## cubic TiFeCoGe (space group F-43m, #216)
r²SCAN results
cell volume per atom: 12.2 Å3/atom

## CsCl-type TiRu
r²SCAN results
cell volume per atom: 14.5 Å3/atom
experiment: volume 14.47 Å³/atom (diffraction)

## orthorhombic Ta3SiTe6 (space group Pnma, #62)
r²SCAN+rVV10 results
cell volume per atom: 26.0 Å3/atom

## trigonal Mg2Ga2Te5 (space group P-3m1, #164)
optB86b-vdW results
cell volume per atom: 30.0 Å3/atom

## triclinic AgMnAs2O7 (space group P1, #1)
HSE06 results
cell volume per atom: 12.7 Å3/atom

## monoclinic Rb8Co3O8 (space group C2/m, #12)
r²SCAN results
cell volume per atom: 23.5 Å3/atom

## LuV2O6 (space group P-1)
r²SCAN+U results
cell volume per atom: 11.7 Å3/atom

## monoclinic LaAsP4 (space group P21/m, #11)
r²SCAN+rVV10 results
cell volume per atom: 22.7 Å3/atom

## cubic LuCu6O8 (space group Fm-3m, #225)
r²SCAN+U results
cell volume per atom: 13.0 Å3/atom

## orthorhombic Ag2CdSiS4 (space group Pmn21, #31)
HSE06 results
cell volume per atom: 22.5 Å3/atom

## orthorhombic CaAlO(BO3) (space group Ccc2, #37)
r²SCAN results
cell volume per atom: 12.9 Å3/atom
experiment: volume 12.89 Å³/atom (diffraction)

## tetragonal K2NiO2 (space group I4/mmm, #139)
r²SCAN+U results
cell volume per atom: 19.7 Å3/atom
experiment: volume 20.06 Å³/atom (diffraction)

## monoclinic Li3BiZn2O6 (space group C2/m, #12)
r²SCAN results
cell volume per atom: 10.1 Å3/atom

## half-Heusler LiMgN
r²SCAN results
cell volume per atom: 10.2 Å3/atom

## Ti6SiN4 (space group Cmcm)
r²SCAN results
cell volume per atom: 11.1 Å3/atom

## rhombohedral PbTi(BO3)2 (space group R-3, #148)
r²SCAN+rVV10 results
cell volume per atom: 11.3 Å3/atom

## rock-salt LiCl (space group Fm-3m)
r²SCAN results
cell volume per atom: 16.7 Å3/atom
experiment: volume 17.00 Å³/atom (diffraction)

## orthorhombic SrAl2Se4 (space group Cccm, #66)
r²SCAN results
cell volume per atom: 27.1 Å3/atom

## cubic CdMn7O12 (space group Im-3, #204)
r²SCAN results
cell volume per atom: 9.9 Å3/atom

## tetragonal La4Au2O (space group I4/mmm, #139)
r²SCAN results
cell volume per atom: 27.1 Å3/atom

## cubic K2B12H12 (space group Fm-3, #202)
r²SCAN results
cell volume per atom: 11.3 Å3/atom
experiment: volume 11.55 Å³/atom (diffraction)

## rhombohedral ZnAlSbTe (space group R3m, #160)
r²SCAN+rVV10 results
cell volume per atom: 28.7 Å3/atom

## tetragonal Sr3Fe2O5Br2 (space group I4/mmm, #139)
r²SCAN+U+rVV10 results
cell volume per atom: 16.5 Å3/atom
experiment: volume 16.56 Å³/atom (diffraction)

## tetragonal Hf5Ga3 (space group I4/mcm, #140)
r²SCAN results
cell volume per atom: 19.5 Å3/atom
experiment: Hf5Ga3 (P63/mcm): volume 19.48 Å³/atom (diffraction)